beta-Ge3N4 (space group P63/m, No. 176), +1.2% (0001) biaxial strain by DFT-r2SCAN -> theoretical minimum direct energy gap 2.231 eV
Ge4Si3Zr (space group Amm2, No. 38) by LAK (remark: doubtful: the gap is so narrow that the bands may be crossed or inverted) -> theoretical minimum direct energy gap 0.620 eV
CaSe4Sr3 (space group Cmmm, No. 65), (001) biaxial strain, ε∥ = -2.4%, ε⊥ = 0 by r2SCANh -> theoretical minimum direct energy gap 3.043 eV
HfO2 (space group P-3m1, No. 164) by HSE06@PBE -> theoretical minimum direct energy gap 6.759 eV [experimental value: HfO2 (monoclinic, P21/c): smallest direct gap 5.61 eV (powder, 300 K, diffuse reflectance)]
GeSi3 (space group Pmn21, No. 31), +1.5% (001) biaxial strain by DFT (LDA) -> theoretical minimum direct energy gap 0.282 eV
Ga7P4As3 (space group R3), -0.5% biaxial strain in the (0001) plane by revPBE -> theoretical minimum direct energy gap 1.411 eV
AsGa4P2Sb (space group P-42m, No. 111) by PBE0 -> theoretical minimum direct energy gap 1.572 eV
AlAs2Ga2P (space group I-4m2, No. 119), +2% (001) biaxial strain by DFT-r2SCAN -> theoretical minimum direct energy gap 1.494 eV
SnSiS2Se2 (space group C2), +1.5% biaxial strain in the (001) plane by HSE06@PBE -> theoretical minimum direct energy gap 2.646 eV
ilmenite MgO3Ti, external pressure of 6 GPa by DFT-PBEsol -> theoretical minimum direct energy gap 3.704 eV [experimental value: MgO3Ti (R-3) at ambient pressure: band gap 3.7 eV (298 K)]
H4O3Sr (space group Pmc21, No. 26), -1.6% (100) biaxial strain by HSE06@PBE -> theoretical minimum direct energy gap 6.286 eV
Cl2KNa (space group P-3m1, No. 164) by GW (G0W0@PBE) -> theoretical minimum direct energy gap 7.810 eV
HfO6Si2 (space group C222, No. 21) by SCAN -> theoretical minimum direct energy gap 5.697 eV
Cd2S2SeZn (space group P3m1, No. 156), +1.2% axial strain in the [11-20] direction by DFT-r2SCAN -> theoretical minimum direct energy gap 1.441 eV
Hf4O7Te (space group Pmm2) by DFT-PBEsol (remark: doubtful: the gap is so narrow that the bands may be crossed or inverted) -> theoretical minimum direct energy gap 0.241 eV
GeSb2S2Te2, sheet by HSE06@PBE -> theoretical minimum direct energy gap 0.613 eV
AlN4Sc2Y (space group Pm, No. 6) by DFT-PBEsol -> theoretical minimum direct energy gap 1.996 eV
CaO2Sr (space group R-3m, No. 166), external pressure of 4 GPa by HSE06@PBE -> theoretical minimum direct energy gap 5.431 eV
AlAsIn7P7 (space group Pm, No. 6) by DFT-PBEsol -> theoretical minimum direct energy gap 0.581 eV
Ti3Si3N8 (space group P-6), on the lattice of Ge3Si3N8 by DFT-PBE -> theoretical minimum direct energy gap 2.343 eV
WMoS4 (space group P-6m2), +1.5% uniaxial strain along [0001] by DFT-r2SCAN -> theoretical minimum direct energy gap 1.656 eV [experimental value: unstrained Mo0.5W0.5S2 (alloy, P63/mmc): smallest direct gap 1.86 eV (300 K, A exciton transition energy, exciton binding not added)]
SeSr4Te3 (space group Pm-3m, No. 221) by PBE0@PBE -> theoretical minimum direct energy gap 3.197 eV
Cd4S2SeTe (space group Cm, No. 8), uniaxially strained by +3% along [010], zero transverse strain by HSE06@PBE -> theoretical minimum direct energy gap 1.273 eV
AlGaSe3 (space group Cm, No. 8) by DFT-PBEsol -> theoretical minimum direct energy gap 0.932 eV
GeO4Sn (space group I-4m2, No. 119) by HSE06@PBE -> theoretical minimum direct energy gap 3.285 eV
AlGa2N3 (space group C2/c, No. 15), using the Sc2AlN3 cell parameters by DFT-PBE -> theoretical minimum direct energy gap 0.590 eV [experimental value: AlGa2N3 (alloy, P63mc): band gap 4.09 eV (film, photoluminescence peak)]
Mo3S8W (space group Pmm2, No. 25), +1% (010) biaxial strain by HSE06@PBE -> theoretical minimum direct energy gap 2.025 eV
hexagonal GeSb4Te7 by rev-vdW-DF2 (remark: doubtful: the gap is so narrow that the bands may be crossed or inverted) -> theoretical minimum direct energy gap 0.105 eV
Ge2Sc2Te5 (space group P-3m1, No. 164), +3% axial strain in the [1-100] direction by PBEsol0 -> theoretical minimum direct energy gap 1.526 eV
O2Si (space group P6222, No. 180), -1.5% (0001) biaxial strain by PBE0@PBE -> theoretical minimum direct energy gap 8.339 eV [experimental value: unstrained O2Si (P42/mnm): optical gap 8.75 eV (single crystal, 290 K, optical absorption threshold)]
In2SSe (space group P3m1, No. 156) by PBE+D3(BJ) -> theoretical minimum direct energy gap 0.499 eV
3C-CSi, -0.5% axial strain in the [001] direction by DFT-PBE -> theoretical minimum direct energy gap 4.521 eV [experimental value: unstrained CSi (3C, F-43m): smallest direct gap 6.0 eV (298 K)]